Computed values

According to optB88-vdW, RbBi<sub>2</sub> (Fd-3m, cubic) has a lattice constant a of 9.617 Å. Experimentally, it has a = 9.609 Å (C15). At the HSEsol level, Mn<sub>4</sub>Nb<sub>2</sub>O<sub>9</sub> (P-3c1, trigonal) shows an electronic permittivity of 4.73. According to SCAN, α-trilithium nitride has a lattice constant a of 3.600 Å and a lattice constant c of 3.849 Å. Measurements on it find a = 3.66, c = 3.88 Å (C32 type (approximately)). According to DFT-PBE, silver(I) iodate (Pca2<sub>1</sub>, orthorhombic) has a volume of 16.8 Å³/atom. As measured, AgIO3 (Pca21) has a volume of 15.94 Å³/atom (diffraction). According to HSEsol, double perovskite barium nickel tungstate has a Debye temperature of 457 K. According to MS2, Na2Be4(B2O5)(BO3)2 (P1) has a calculated band gap of 5.37 eV. According to HSE06+D3, strontium dihydroxide (Pnma, orthorhombic) has a volume of 11.2 Å³/atom. At the MS2 level, Tl2CeP2S7 (P21/c) shows a lattice constant a of 9.468 Å, a lattice constant b of 6.770 Å, a lattice constant c of 20.741 Å and a cell angle β of 108.74 degrees.